Simulation summary

crystal & space group & case & functional & result & experiment \\
\hline
Al2GaInS6 & R3 & - & PBE & volumetric mass density 3.741 g cm⁻³; mean nearest-neighbour distance 2.414 Å; lattice parameter a 6.252 Å; unit-cell parameter c 16.95 Å; mean radius of the first coordination shell around the sulfur site 2.478 Å & - \\
BST50 & I4mm & -2.4% biaxial strain in the (001) plane & MACE-MPA-0 (machine-learned potential) & energy difference ΔE with respect to the unstrained lattice 12.22 meV per atom; avg. in-plane stress (+ = tension) -5.530 GPa & - \\
spinel germanium nitride & - & - & mBJ & calculated minimum direct band gap 3.491 eV & - \\
Co3Fe2Ni5 & P4/mmm & - & SevenNet-0 (machine-learned potential) & elastic tensor component C11 127.4 GPa; elastic tensor component C12 180.5 GPa; elastic tensor component C13 148.9 GPa; elastic tensor component C33 207.4 GPa; elastic tensor component C44 107.9 GPa & - \\
Eu2ZnAl3 & R-3m & - & PBEsol & volumetric mass density 6.079 g cm⁻³; mean nearest-neighbour distance 2.936 Å; lattice parameter a 5.616 Å; unit-cell parameter c 13.51 Å; mean distance between the zinc site and the 6 closest atoms 2.774 Å & - \\
PbCu2GeS4 & I-4 & +1.2% biaxial strain in the (001) plane & LDA & calculated minimum direct band gap 0.952 eV & unstrained PbCu2GeS4 (P31): smallest direct gap = 1.78 eV (powder, diffuse reflectance) \\
Al2RhRu & Fm-3m & - & r2SCAN & V/N 13.2 Å³ per atom & - \\
Ti2PbSrO6 & Pmm2 & - & PBEsol & formation energy -2.85 eV atom⁻¹ & - \\